## Sr2Ni5O12 (P-1), ISPIN = 1
r²SCAN+rVV10 results
atomic volume: 12.0 Å^3/atom

## Si2O3(SO4) (C2)
r²SCAN0 results
calculated electronic band gap: 8.61 eV

## Cs2TlBiF6 (Fm-3m)
mBJ results
calculated minimum direct gap minus fundamental gap with the modified Becke–Johnson potential: 0.00 eV

## LaInBr4 (I41/amd), start: r²SCAN
G0W0 from r²SCAN results
lowest direct r2SCAN+G0W0 bandgap: 4.44 eV
minimum direct gap minus fundamental gap from G0W0 on top of r2SCAN: 0.31 eV

## TiMn2Co4Si (P4/mmm)
r²SCAN results
atomic volume: 11.6 Å^3/atom

## NiFe5O8 (R-3m)
r²SCAN results
calculated electronic band gap: 0.00 eV

## Na2RuO4 (Fd-3m)
r²SCAN results
E_form: -1.41 eV/atom

## Na2Pb2Se3 (C2/c)
r²SCAN+rVV10 results
magnetic moment per atom: 0.00 Bohr magnetons per atom

## NdZnSbO (P4/nmm)
HSE results
remark: 4f levels left out
calculated minimum vertical gap between the valence and conduction bands: 0.76 eV

## GdNb2B6 (P63/mmc)
r²SCAN results
bulk modulus: 242 GPa

## Cs2CuSbBr6 (Fm-3m)
HSEsol results
E_form: -1.17 eV/atom

## Pa4Sb3 (I-43d)
r²SCAN results
atomic volume: 28.3 Å^3/atom

## Ca3MgNi6B2 (R-3m)
r²SCAN results
ρ: 5.04 g/cm³
energy above the convex hull of competing phases: 29 meV per atom
E_coh: 4.30 eV/atom
Fermi-level density of states: 0.49 per eV per atom

## MnSbO3(OH) (P21)
r²SCAN results
E_form: -1.57 eV/atom

## Mg2SBr2 (R-3m)
r²SCAN+rVV10 results
ρ: 3.54 g/cm³
energy above the convex hull of competing phases: 8 meV per atom
E_coh: 3.62 eV/atom

## AuReO4 (Cmcm)
GGA-PBE results
E_form: -1.16 eV/atom

## TaNbSi (Fmmm)
r²SCAN results
magnetic moment per atom: 0.00 Bohr magnetons per atom

## FeScAs2O8 (P2/m)
r²SCAN+U results
energy above the convex hull of competing phases: 102 meV per atom

## Na4NpO5 (I4/m)
GGA-PBE results
atomic volume: 13.6 Å^3/atom
measured: volume 13.10 Å³/atom (298 K, diffraction)

## CsRbMoO4 (Pnma)
HSE results
E_form: -2.11 eV/atom

## CoPtO4 (P2/m)
r²SCAN results
ρ: 9.13 g/cm³
energy above the convex hull of competing phases: 17 meV per atom
E_coh: 4.48 eV/atom
Fermi-level density of states: 0.45 per eV per atom

## Nd3B2N4 (Immm)
GGA-PBE results
ρ: 6.95 g/cm³
energy above the convex hull of competing phases: -7 meV per atom
Fermi-level density of states: 0.13 per eV per atom
measured: density 7.13 g/cm³ (orthorhombic, calculated from X-ray cell)

## TaCrB3 (Cmcm), no spin
GGA-PBE results
bulk modulus: 299 GPa

## Mg4NiS5 (P-3m1)
r²SCAN results
E_form: -1.40 eV/atom

## PbICl (P4/nmm)
r²SCAN+rVV10 results
bulk modulus: 36 GPa

## ilmenite-type NaMgCl3
r²SCAN+rVV10 results
magnetic moment per atom: 0.00 Bohr magnetons per atom

## anti-Ruddlesden–Popper Ca4As2O (I4/mmm), ISPIN = 1
r²SCAN results
calculated electronic band gap: 1.58 eV

## NaFeS2 (I222)
r²SCAN results
ρ: 2.26 g/cm³
energy above the convex hull of competing phases: 27 meV per atom
E_coh: 3.79 eV/atom

## YCuS2 (P212121)
HSE results
calculated minimum vertical gap between the valence and conduction bands: 2.10 eV

## BaSrSnO4 (C2/m)
r²SCAN results
ρ: 6.18 g/cm³
energy above the convex hull of competing phases: 14 meV per atom
E_coh: 5.25 eV/atom

## Na2Ag4S3 (C2/m)
r²SCAN results
ρ: 5.23 g/cm³
energy above the convex hull of competing phases: 32 meV per atom
E_coh: 3.02 eV/atom

## Ba2ScPaO6 (P4/mmm)
r²SCAN results
ρ: 6.79 g/cm³
E_coh: 6.75 eV/atom